First-principles data

Experimentally, Mn3ZnC (Pm-3m) has a saturation moment per atom of 0.948 μB (perovskite, ferromagnetic, per Mn atom). According to HSE06 hybrid DFT, Mn3ZnC (Pm-3m, no. 221) has a net spin moment of 2.20 μ_B/atom. At the HISS level, GdCuMnGe2 (I-4m2, no. 119) (biaxial ε∥ = -3.6%, (100) plane) shows a net spin moment of 2.25 μ_B/atom. When BaFeO3 (cubic perovskite, Pm-3m) at ambient pressure is measured, the saturation moment per atom is 0.7 μB (powder, in a saturating field, magnetisation). According to rSCAN, cubic BaFeO3 (pressure: 1.5 GPa) has a net spin moment of 0.80 μ_B/atom. At the DFT-LDA level, V2Pd5Pt (I4/mmm, no. 139) (remark: not the ground state) shows a net spin moment of 0.29 μ_B/atom.